Computed values

compound  symmetry  case  method  remark  result  expt.
BeCu2SnTe4  I-4  -1.6% uniaxial strain along [100]  DFT (r2SCAN)  -  min. optical phonon freq. at Γ (imag. as negative) 59.24 1/cm  -
MnZnSi  P4/nmm  -  SevenNet-0 (machine-learned potential)  not the ground state  ΔEf -0.1 eV/atom  -
Mg3N2  P63/mmc  +2% biaxial strain in the (0001) plane  DFT (r2SCAN)  -  cell parameter a 3.523 Å; c 11.96 Å; crystal density 2.608 g/cm³; average nearest-neighbour interatomic distance 2.080 Å; smallest first-neighbour distance of nitrogen 2.034 Å; longest N bond length in the first coordination shell 2.243 Å  unstrained Mg3N2 (Ia-3): density = 2.71 g/cm³ (specific gravity)
K3AgAu2Cl6  C2/m  -  DFT (r2SCAN)  -  largest normal-mode wavenumber at the simulation cell's Brillouin-zone center 337.6 1/cm  -
Y3PdAl3Ge2  P-62m  -  DFT (LDA)  -  cell volume per atom 19 Å3/atom  -
ordered MgSi0.5Ge0.5As2  I-4  -  PET-OMat-S (machine-learned potential)  -  min. optical phonon freq. at Γ (imag. as negative) 73.12 1/cm  -
Al2In2PAsSb2  Fmm2  +2% uniaxial strain along [100], other dimensions held  PET-OMat-S (machine-learned potential)  without LO-TO splitting  highest phonon wavenumber at q = 0 (without LO–TO splitting) 330 1/cm  -
YCu4Zn2  I4/mmm  -  DFT (PBEsol)  -  compression modulus 118 GPa  -
ZrNbRe2  P4/mmm  applied [100]–[001] shear of +1.12%  TPSS  -  D(E) averaged from about 0.2 eV below to about 0.2 eV above EF 0.599 states/eV per atom; ⟨vF⟩ 5.377 10⁵ m/s  -
ordered In0.4Ga0.6As0.6Sb0.4  R3m  -  DFT (r2SCAN)  -  ΔEf -0.3 eV/atom  -
ε-TiO  -  -  hybrid DFT (HSE06)  -  cell volume per atom 10 Å3/atom  TiO (Fm-3m): volume = 9.11 Å³/atom (diffraction)
ordered In0.5Ga0.5S  P3m1  -  DFT (LDA)  -  electron band mass 0.15 m₀  -
LiBaGaBi2  I-4m2  -  DFT (r2SCAN)  -  crystal density 7.011 g/cm³; average nearest-neighbour interatomic distance 3.043 Å; cell parameter a 4.565 Å; c 14.37 Å; mean Ga-site bond distance (CN = 8) 3.051 Å  -
CsIBr2  R-3m  -  PBEsol+D4  without LO-TO splitting  highest phonon wavenumber at q = 0 (without LO–TO splitting) 172 1/cm  -
Zn2InAl2  I4/mmm  -  PET-MAD-S 1.6 (machine-learned potential)  -  Voigt–Reuss–Hill shear modulus 17.50 GPa; E_Hill 48.07 GPa; elastic stiffness coefficient c11 84.07 GPa; elastic stiffness coefficient c12 62.76 GPa; elastic stiffness coefficient c13 39.40 GPa; elastic stiffness coefficient c33 118.8 GPa  -
CoNi2CuAl4  Pmmm  -  DFT (r2SCAN)  -  D(E) averaged from about 0.2 eV below to about 0.2 eV above EF 0.465 states/eV per atom  -
In5Al3P8  R3m  -  DFT (PBEsol)  doubtful  mean clamped-ion dielectric constant 9.931; isotropic average of the lattice thermal conductivity tensor at 300 K 23.97 W/(m K); κL (⊥ c, 300 K) 28.21 W/(m K); lattice contribution to the c-axis thermal conductivity at 300 K 15.49 W/(m K); average lattice thermal conductivity of the isotopically pure crystal at 300 K 24.05 W/(m K); zero-frequency electronic refractive index (directional average) 3.151  -
2H-NbS2  P63/mmc  -  HSE06+D3(BJ)  -  calculated VBM–CBM gap 0.0 eV  band gap = 0 eV (a metal, no gap)
Ti3MoCN3  R3m  -  hybrid DFT (HSE06)  doubtful: it includes the strain energy of another functional's geometry  ΔEf -1.3 eV/atom  -
SnHfSi2O8  C2/m  -  r2SCAN+rVV10  -  ΔEf -2.8 eV/atom  -
B4N3P  Cm  -  B1WC  -  calculated lowest direct band-gap energy E_dir 1.968 eV  -
SrCu2O2  I41/amd  ε_[001] = -1%, uniaxial  r2SCAN+D4  -  calculated lowest direct band-gap energy E_dir 2.108 eV  SrCu2O2 (I41/amd): band gap = 3.2 eV (p-type)
Zr2Co2FeNi  C2/m  -  DFT (PBEsol)  -  D(E) averaged from about 0.2 eV below to about 0.2 eV above EF 0.895 states/eV per atom; spin polarization near the Fermi level -19.18 %; Voigt–Reuss–Hill shear modulus 86.88 GPa; E_Hill 225.5 GPa; largest on-site spin moment 1.655 Bohr magnetons; Voigt-Reuss-Hill Poisson ratio ν_VRH 0.298  -
TiTaMnNi  F-43m  -  DFT (r2SCAN)  -  crystal density 10.39 g/cm³; average nearest-neighbour interatomic distance 2.610 Å; cell parameter a 6.027 Å; mean Ni-site bond distance (CN = 8) 2.610 Å  -